[HSE06+D3] C₃H₁₂AlN (#160), +3.6% biaxial strain in the (11-20) plane, other dimensions held: calculated lowest direct band-gap energy E_dir = 6.761 eV, hole effective mass (harmonic mean over directions) = 3.875 m_e, total energy per atom referenced to zero strain = 0.421 meV/atom, average in-plane stress (tensile positive) = 0.514 GPa
[WC] cassiterite (tin dioxide): Voigt–Reuss–Hill shear modulus = 75.91 GPa, Hill Young's modulus E_H = 199.4 GPa, elastic stiffness coefficient c11 = 203.8 GPa, elastic stiffness coefficient c12 = 158.9 GPa, elastic stiffness coefficient c13 = 135.0 GPa [measured: shear modulus = 101.7 GPa, Young's modulus = 263 GPa (298 K), C11 = 262 GPa (single crystal, ultrasonic pulse superposition), C12 = 177.2 GPa (single crystal), C13 = 155.5 GPa (single crystal)]
[HSE] NaMg2AlSeS3 (Cm), +2% biaxial strain in the (010) plane: cell volume per atom = 24 Å3/atom
[BEEF-vdW] Sr6ZnGa (Cmmm): cell volume per atom = 42 Å3/atom
[vdW-DF-cx] LiO₃ (lithium ozonide) (#44), +2.4% shear strain between [010] and [100]: mean density of states in a window of roughly ±0.2 eV centred on E_F = 0.200 states/eV per atom, mean magnitude of the group velocity on the Fermi surface = 3.369 10⁵ m/s, total energy per atom referenced to zero strain = 0.525 meV/atom, shear stress = 0.735 GPa
[r²SCAN] ordered AlP₀.₆As₀.₄ (#5): cell volume per atom = 21 Å3/atom
[GGA-PBEsol] La₂Co₂NiPt (#51), Pmma order with 100% unlike pairs: cell volume per atom = 19 Å3/atom
[HSEsol] CrMnAl₂ (#123) (remark: doubtful): lowest zone-center optical phonon frequency (negative if imaginary) = 161.3 cm-1
[SevenNet-l3i5 (machine-learned potential)] Mg₃PbH₂ (#63) (remark: doubtful: it relaxed to a cell whose proportions differ from the given one's by over 8%): lowest zone-center optical phonon frequency (negative if imaginary) = 11.43 cm-1
[MS-PBEl] ZrPt₃Se₆Te₂ (#156) (remark: doubtful: it includes the strain energy of another functional's geometry): ΔH_f = -0.6 eV per atom
[MACE-MPA-0 (machine-learned potential)] Ta₅Mn₄Co (#123): Voigt–Reuss–Hill shear modulus = 96.95 GPa, Hill Young's modulus E_H = 255.9 GPa, elastic stiffness coefficient c11 = 404.2 GPa, elastic stiffness coefficient c12 = 170.3 GPa, elastic stiffness coefficient c13 = 162.6 GPa, elastic stiffness coefficient c33 = 340.0 GPa
[GGA-PBEsol] CaFe₇O₁₂ (#204), on the lattice of CaZn7O12: average nearest-neighbor distance ⟨d_NN⟩ = 1.961 Å, average distance from the Fe site to its first coordination shell = 1.964 Å
[vdW-DF-cx] Ru₃Pt₂PdNi₆ (#25) (remark: doubtful: it includes the strain energy of another functional's geometry): ΔH_f = 0.1 eV per atom
[r²SCAN-L] Nb4RhCu (Cmmm): calculated electronic band gap = 0.0 eV
[optB88-vdW] Ba2Zn2AsSbF2 (P4mm): calculated electronic band gap = 0.0 eV
[HSE] HfSn3S7Se (R3m): calculated electronic band gap = 1.5 eV
[HSE] MnPd₄Pt (#12): calculated electronic band gap = 0.0 eV
[GGA-PBEsol] RuW₃Ni₂Cu₂Al₈ (#69): mean density of states in a window of roughly ±0.4 eV centred on E_F = 0.506 states/eV per atom, Voigt–Reuss–Hill shear modulus = 63.02 GPa, Hill Young's modulus E_H = 168.3 GPa, Poisson's ratio from the Hill-averaged bulk and shear moduli = 0.335, longitudinal wave velocity of the polycrystalline aggregate = 5.456 km/s, shear sound speed (polycrystalline) = 2.717 km/s
[MACE-MPA-0 (machine-learned potential)] Ru2Co2Ni5 (C2/m): lowest zone-center optical phonon frequency (negative if imaginary) = 141.0 cm-1
[SG4] ZnAl₄As₄Se (#160): lowest zone-center optical phonon frequency (negative if imaginary) = 45.81 cm-1
[PET-MAD-S 1.6 (machine-learned potential)] chromium gallium carbide MAX phase: cell volume per atom = 11 Å3/atom
[r²SCAN] CdAl2O4 (P-42m): K_0 = 115 GPa
[SevenNet-l3i5 (machine-learned potential)] ordered Mn₂Ga₀.₅In₀.₅ (#65) (remark: doubtful: it relaxed to a cell whose proportions differ from the given one's by over 8%): cell volume per atom = 14 Å3/atom
[LAK] SnGe4C (Cm), -1% uniaxial strain along [001]: mean density of states in a window of roughly ±0.2 eV centred on E_F = 0.082 states/eV per atom